tetragonal double perovskite Sr2GaSbO6, (100) surface, 8.3 Å slab / DFT (r2SCAN) / ionization potential (IP): 6.21 eV
trigonal CdZnSe2 (space group P3m1, No. 156), (11-20) surface, 4.1 Å slab / DFT-PBEsol / ionization potential (IP): 5.98 eV
orthorhombic Ti2N2FBr (space group Pmm2, No. 25), atomically thin sheet, 2-layer stack / LDA+U (remark: doubtful) / ionization potential (IP): 6.33 eV
rhombohedral CaHfO2F2 (space group R3m, No. 160), (11-20) surface, 7.4 Å slab / DFT-PBE / ionization potential (IP): 5.62 eV
Bi3SbSe6, atomically thin sheet / PBE+D3(BJ) (remark: doubtful) / ionization potential (IP): 5.68 eV
monoclinic HfSnO4 (space group P2/c, No. 13), (001) surface, 5.3 Å slab / PBE+rVV10L / ionization potential (IP): 5.95 eV
trigonal GaAlAs2 (space group P3m1, No. 156), (11-20) surface, 4.0 Å slab / DFT-PBEsol / ionization potential (IP): 5.66 eV
trigonal Ga2AsSb (space group P3m1, No. 156), (11-20) surface, 4.2 Å slab / vdW-DF2 / ionization potential (IP): 5.26 eV
rhombohedral Cd4HgSSe4 (space group R3m, No. 160), (11-20) surface, 4.3 Å slab / DFT-PBEsol / ionization potential (IP): 5.66 eV
orthorhombic TiSnS4 (space group Imma, No. 74), (110) surface, 12.5 Å slab / hybrid DFT (HSE06) / ionization potential (IP): 6.57 eV
Na3PS4, (001) film, about 14 Å thick (on the ordered crystal's own axes) / DFT-PBE / ionization potential (IP): 5.81 eV
monoclinic PtPdSe2S2 (space group P21/c, No. 14), (001) surface, 8.4 Å slab / TPSS / ionization potential (IP): 4.75 eV
wurtzite cadmium(II) selenide, (10-10) surface, 3.7 Å slab / DFT-PBEsol / ionization potential (IP): 5.61 eV; vs experiment: CdSe (P63mc): ionisation energy 6.62 eV (photoemission)
HfSiC2 (space group R3m), (11-20) surface, 4.9 Å film / DFT-PBE / ionization potential (IP): 3.69 eV
tetragonal In3P2Sb (space group I-4m2, No. 119), (100) surface, 10.8 Å slab / hybrid DFT (HSE06) / ionization potential (IP): 5.05 eV
wurtzite cadmium(II) telluride (space group P63mc, No. 186), (10-10) surface, 4.0 Å slab / HSE06@PBE / ionization potential (IP): 5.74 eV; vs experiment: CdTe (F-43m): ionisation energy 5.7 eV